First-principles data

formula, space group, case, functional, remark, result, expt.
Cd3SeTe2, P63mc, -, AM05, doubtful: it includes the strain energy of another functional's geometry, formation enthalpy -0.42 eV/atom, -
Zn5HgO6, "C2/m, #12", -, r2SCAN, -, mean bond length between the Zn site and its 6 nearest neighbours 2.165 angstrom, -
KTlAg4Nb2S8, "Pm, #6", -, PBE0, -, calculated minimum direct band gap 3.511 eV, -
CaZrP2, "R-3m, #166", -, GAM, -, volume per atom 21.0 Å³/atom, -
InGa3Al2Sb6, "C222, #21", -, vdW-DF3-opt1, -, calculated band gap 0.18 eV, -
CdMnS2, "Pmm2, #25", -, GW (G₀W₀@HSE06), not the ground state, calculated band gap 1.98 eV, "Mn0.5Cd0.5S (alloy): optical gap 2.24 eV (powder, direct-gap plot, (αhν)^2, diffuse reflectance Tauc plot)"
InAl4NAs4, "Imm2, #44", -, PBEsol, -, volume per atom 20.4 Å³/atom, -
Fr2NbSeCl5, "I4mm, #107", -3% uniaxial strain along [001], HSE06, -, calculated band gap 2.64 eV, -
IrGaS, Pmn21, -, PBEsol, without LO-TO splitting, ω_max(Γ) 428 1/cm, -
Sc2AlGaN4, "C2/m, #12", -, PBEsol, -, bulk elastic modulus 226 GPa, -
Pt2CuAl, "P4mm, #99", -, r2SCAN, -, ρλ figure of merit for basal-plane transport 10.41 10⁻¹⁶ Ω m²; c-axis resistivity scaling figure of merit (ρ_0λ) 37.16 10⁻¹⁶ Ω m², -
1T-NbTe2, P-3m1, -, PBEsol, -, electronic density of states near the Fermi level (within about 0.2 eV) 0.685 states/eV per atom; mean Fermi speed 4.304 10⁵ m/s, -
RuAlO4, "P21/c, #14", -, PBEsol, -, bulk elastic modulus 239 GPa, -
Ga3AlPAs3, "Pmm2, #25", +1.5% biaxial strain in the (001) plane, revM06, -, calculated band gap 3.10 eV, -
CuAgMnSiTe4, "I-4, #82", -, HISS, -, calculated band gap 1.68 eV, -
Rb2CaCl2I2, I4/mmm, -1% biaxial strain in the (001) plane, PBEsol, -, volume per atom 36.5 Å³/atom, -
MgCd2Se3, "Cc, #9", -, r2SCAN+D4, -, mean clamped-ion dielectric constant 5.539; orientationally averaged refractive index in the long-wavelength limit 2.354, -
ScMo2B4, Immm, -, r2SCAN, -, mass per unit volume 6.653 g/cm3; mean NN distance 2.052 angstrom; a-axis length 3.111 angstrom; lattice parameter b 3.261 angstrom; cell parameter along the c axis 13.78 angstrom; mean bond length between the Mo site and its 7 nearest neighbours 2.365 angstrom, -
Ru2CuAl, "Pmmm, #47", -, LDA, -, formation enthalpy -0.04 eV/atom, -
cesium hydrogen sulfide, "P21/m, #11", on the lattice of RbHS, HSE06, -, calculated band gap 4.34 eV, -
Ti3Sn, Pm-3m, +1% uniaxial strain along [111], r2SCAN, without LO-TO splitting, ω_max(Γ) 252 1/cm, -
Ta2WV, "P4/mmm, #123", -, PET-OMAD-S (machine-learned potential), -, formation enthalpy -0.02 eV/atom, -
PtNiCuAl3, "P4mm, #99", -, r2SCAN, -, a-axis length 2.980 angstrom; cell parameter along the c axis 8.805 angstrom; mass per unit volume 8.457 g/cm3; mean NN distance 2.545 angstrom, -
HfAl2Si, "I4/mmm, #139", -, PBEsol, -, ρλ figure of merit for basal-plane transport 13.03 10⁻¹⁶ Ω m²; c-axis resistivity scaling figure of merit (ρ_0λ) 10.37 10⁻¹⁶ Ω m², -
Ga4AsP3, "Cm, #8", -, r2SCAN, -, volume per atom 20.8 Å³/atom, -
Hg3GeO4, P1, -, MN12-SX, -, calculated minimum direct band gap 3.115 eV, -
B2 CoFe, Pm-3m, -, HISS, -, volume per atom 11.8 Å³/atom, volume 11.66 Å³/atom (diffraction)
MoW2N6, "C222, #21", at 1 GPa, r2SCAN, -, calculated minimum direct band gap 1.163 eV, -
Hf3BN2, "Immm, #71", -2.25% biaxial strain in the (001) plane, HSE06, -, volume per atom 11.9 Å³/atom, -
Sn2Pb3Se2Te3, "R3m, #160", "-2.4% uniaxial strain along [1-100], other dimensions held", PBEsol0, -, calculated minimum direct band gap 0.860 eV, -
NaAgC2, "P-6m2, #187", -, HSE06, -, a-axis length 4.425 angstrom; cell parameter along the c axis 5.323 angstrom; mass per unit volume 2.849 g/cm3; mean NN distance 1.786 angstrom; mean separation ⟨d⟩ between sodium and its 6 closest neighbors 2.629 angstrom, -
γ′-trinickel aluminide, -, "+3.6% biaxial strain in the (110) plane, other dimensions held", HSE06, -, lowest optical-branch frequency at the BZ center (negative for an imaginary mode) 185.4 1/cm, -